| crystal | symmetry | functional | remark | result | experiment |
|---|---|---|---|---|---|
| LiLuO2 | I41/amd | HSE06, of the electrons alone, at long wavelengths | - | birefringence 0.014; refractive index 1.855 | - |
| NaGeBrF₂ | P2₁/m | r2SCAN+rVV10 | - | volume 20 Å³ per atom | - |
| YNi₃Be₂ | P6/mmm | r²SCAN | - | phonon-limited resistivity at 300 K along the best direction 6.65 μΩ cm; ratio of the highest to the lowest resistivity by direction 2.88; phonon-limited resistivity at 77 K by Ziman's formula in r2SCAN 1.39 μΩ cm; rise of the phonon-limited resistivity with temperature at 300 K in r2SCAN 0.41 % per K; Drude lifetime of the electrons at 300 K in r2SCAN 17.2 fs; plasma energy in r2SCAN 4.92 eV | - |
| Y₂MgZrSb₂ | P-4m2 | r²SCAN | - | largest atomic moment 0.44 μB; magnetisation 0.00 T; size of the spin polarisation at Fermi level 0.0 %; lead of parallel spins over the best other order -24.6 meV per magnetic atom | - |
| BaGa₂O₄ | Cm | a calculation of effective masses (r2SCAN on HSE06's structure, without spin-orbit coupling) | - | hole mass in the lightest direction 1.08 mₑ; hole mass in the heaviest direction 25.02 mₑ; holes' distance to the next band at their edge 0.34 eV; electrons' least distance to the next band, among the states near their edge 2.77 eV; holes' least distance to the next band, among the states near their edge 0.09 eV; distance from the electrons' edge to the other spin's 0.00 eV | - |
| Li₃(CN₂)(OCN) | P3m1 | HSE06 | without LO-TO splitting | top optical phonon 2349 cm⁻¹ | - |
| KIO₃ | P6₃ | r²SCAN | - | theoretical band gap 4.9 eV | KIO3 (P1): optical gap 4.02 eV (single crystal, 298 K, optical absorption edge) |
| Sc₂Ni₄PbSn | P4/mmm | PBEsol, quasi-harmonic to first order | - | mean linear thermal expansion at 300 K by PBEsol 15.5 10⁻⁶/K; mean linear thermal expansion from 300 to 1000 K by PBEsol 16.1 10⁻⁶/K; mean Grüneisen parameter at 300 K by PBEsol 2.33 | - |
| RbLiHfF₆ | Pnma | HSE06, on the structure from r2SCAN, of the electrons alone, at long wavelengths | - | refractive index in HSE06 1.406; birefringence in HSE06 0.001 | - |
| CuSc₃SiS₇ | P6₃ | r²SCAN | - | static permittivity 22 | - |
| Ca₂YS₃ | C2/m | r2SCAN, from the optical spectrum | - | plasma energy of the free electrons 3.99 eV | - |
| BaCu₂S₂ | P-3m1 | r2SCAN, at 300 K with vibrations | - | volume at 300 K with vibrations by r2SCAN 20.57 Å³ per atom | BaCu2S2 (Pnma): volume 19.67 Å³/atom (diffraction) |
| Dy3Hg3Sn2 | Cmcm | r²SCAN | 4f moments left out | net moment 0.0 μB per atom | - |
| scheelite LuPO₄ | - | r²SCAN | - | electronic permittivity 3.46; lowest optical vibration at Γ 119 cm⁻¹; highest vibration at Γ, with the longitudinal shift 1142 cm⁻¹ | - |
| RbSrCl₃ | Pm-3m | the Bethe-Salpeter equation (on r2SCAN's bands) | - | binding energy of the lowest singlet exciton by the Bethe-Salpeter equation 1.008 eV; height of the first bright exciton above the lowest singlet 0.000 meV; total oscillator strength of the first bright exciton 8.01 per nm³; best-polarised oscillator strength of the first bright exciton 8.0 per nm³; height of the lowest singlet exciton above the lowest triplet 149.3 meV | - |
| SrPt₂Si₂ | P4/nmm | r2SCAN+rVV10 | - | volume 18 Å³ per atom | - |
| AgAlO₂ | I-42d | a calculation of effective masses (r2SCAN on HSE06's structure, without spin-orbit coupling) | - | mean hole mass in r2SCAN 3.14 mₑ; density-of-states mass of the electrons 0.37 mₑ; electron mass in the lightest direction 0.37 mₑ; electron mass in the heaviest direction 0.40 mₑ; electrons' distance to the next band at their edge 4.76 eV; density-of-states mass of the holes 12.21 mₑ | - |
| Pt2In3Ga | P42/mcm | r2SCAN+rVV10 | - | energy of formation -0.6 eV per atom | - |
| Li₂PdSi | F-43m | r2SCAN, from the optical spectrum | - | plasma energy of the free electrons 7.63 eV | - |
| TlSnF₃ | R3m | r2SCAN+rVV10 | - | density 6.38 g/cm³; energy above competing phases 67 meV/atom; cohesive energy 3.89 eV/atom | - |
| Ba2LuSbO6 | Fm-3m | r²SCAN | - | electronic permittivity 4.03; lowest optical vibration at Γ 70 cm⁻¹; highest vibration at Γ, with the longitudinal shift 757 cm⁻¹ | - |
| BaMgSbH | P4/nmm | r2SCAN with independent particles and r2SCAN's gap, at long wavelengths | - | long-wave birefringence by independent particles 0.033; long-wave refractive index by independent particles 2.85 | - |
| R-Nb₂O₅ | - | r²SCAN | - | net moment 0.0 μB per atom | - |
| ordered Cs₀.₇₅Na₀.₂₅Ge | Cmcm | HSE06 | - | theoretical band gap 1.5 eV | - |